DFT results

trigonal LaTiAl2O6 [P-3m1]
functional: SCAN
remark: doubtful: it includes the strain energy of another functional's geometry
formation energy: -3.2 eV per atom

trigonal AuCuSn2 [P-3m1], uniaxially strained by -0.75% along [1-100]
functional: revPBE+D3(BJ)
strain energy per atom: 0.115 meV per atom
uniaxial stress σ (positive in tension): -0.285 GPa

Fe3Zn6Al4 [P63/mmc]
functional: DFT-PBE
highest spin magnetic moment among all atomic sites: 1.690 μB

NiFe2Co [P-6m2]
functional: DFT-PBE
volumetric mass density: 8.405 g/cm3
⟨dNN⟩: 2.507 Å
a-axis length: 2.507 Å
lattice parameter c: 8.322 Å
average distance from the Ni site to its 12 nearest neighbors: 2.516 Å

monoclinic Ge5SSeTe3 [Cm]
functional: DFT-PBE
harmonic mean of the directional hole effective masses: 0.241 m₀

hexagonal CoNi4Cu5 [P-6m2], under an applied pressure of 10 GPa
functional: DFT-PBE
near-Fermi-level density of states (DOS, window half-width ≈ 0.2 eV): 0.853 states/eV per atom
DOS spin polarization near EF: -23.90 %
highest spin magnetic moment among all atomic sites: 1.553 μB

hexagonal CuNi [P-6m2], with the lattice vectors of PdNi
functional: DFT-r2SCAN
remark: doubtful
near-Fermi-level density of states (DOS, window half-width ≈ 0.2 eV): 0.956 states/eV per atom
DOS spin polarization near EF: -60.64 %

orthorhombic WGeSi [Cmcm], uniaxially strained by +1.6% along [100]
functional: SCAN
strain energy per atom: 4.604 meV per atom
uniaxial stress σ (positive in tension): 6.537 GPa

monoclinic TaNb2AsO10 [Pm], under an applied pressure of 12 GPa
functional: DFT-r2SCAN
average volume per atom: 13 Å^3/atom

tetragonal Sc2AlN3 [I4/mmm], uniaxially strained by +1% along [110]
functional: DFT-PBE
mean transverse strain ε_trans: -0.229 %

cubic NiAl2 [Fm-3m], with the lattice vectors of AuAl2
functional: DFT-PBEsol
⟨dNN⟩: 2.598 Å
average distance from the Ni site to its 8 nearest neighbors: 2.598 Å

triclinic SnGeSi2O8 [P1]
functional: DFT (LDA)
average volume per atom: 14 Å^3/atom

monoclinic Hf2ZrS2Se4 [Cm], under an applied pressure of 2 GPa
functional: r2SCAN+D3(BJ)
average volume per atom: 23 Å^3/atom

PtNiGeSi [Pm], -1.5% biaxial strain in the (010) plane
functional: MACE-MPA-0 (machine-learned potential)
strain energy per atom: 3.115 meV per atom
mean biaxial stress (tension positive): -2.300 GPa

zinc-blende AlSb
functional: DFT-PBE
average volume per atom: 30 Å^3/atom
experiment: volume = 28.86 Å³/atom (diffraction)

wurtzite ZnO [P6_3mc]
functional: PBE+D3(BJ)
vt (polycrystal): 2.638 km s⁻¹
Debye temperature from elastic wave velocities: 386.1 K
experiment: transverse speed of sound = 2868 m/s (ceramic, conventionally sintered, extrapolated to zero porosity, ultrasonic velocity), Debye temperature = 416 K